DFT results

* InGaAlN3 (space group I4mm): PET-MAD-S 1.6 (machine-learned potential) bulk modulus 192 GPa
* tetragonal Ge1 V8 (space group I4/mmm): SevenNet-0 (machine-learned potential) energy of formation -0.10 eV/atom
* tetragonal Al2 Hf2 Ir2 Mn1 Ni1 (space group P4̄m2): DFT-LDA density of states within about 0.2 eV of the Fermi level 0.499 states/eV per atom
* CaCdC2O6 (space group R-3): r²SCAN calculated band gap 4.26 eV
* hexagonal ordered YAs₀.₅Sb₀.₅ (space group P6̄m2): PET-MAD-S 1.6 (machine-learned potential) energy of formation -1.54 eV/atom
* monoclinic B4 Ni1 Pd7 (space group Cm), [001] axis strained by -2.4%, remaining dimensions unchanged: GGA-PBEsol calculated band gap 0.00 eV
* thiourea (CH4N2S) phase VI (space group Pnma), at 2 GPa: r²SCAN+D3(BJ)-ATM volume 9.4 Å³/atom
* rhombohedral I2 Sr2 Te1 (space group R3̄m): HSE06+D3 elastic constant C33 14.07 GPa, elastic constant C44 4.07 GPa, Poisson's ratio (Hill average) 0.266
* orthorhombic Co1 Fe7 (space group Pmmm): GGA-PBEsol lowest optical phonon at the zone centre (negative if imaginary) 121.6 cm⁻¹
* trigonal iridium triiodide (space group P3̄1m): HSE calculated band gap 2.15 eV; vs measured: IrI3 (C2/m): band gap = 1.49 eV (powder, 295 K, diffuse reflectance)
* cubic SrVO₃: SCAN (remark: doubtful) largest spin moment on one atom 1.009 μB
* trigonal Br6 Cr1 Mg1 Rb1 (space group P312): PBEsol+DMFT largest lasting moment of a d shell in the paramagnet 3.162 μB, largest instantaneous moment of a d shell 3.330 μB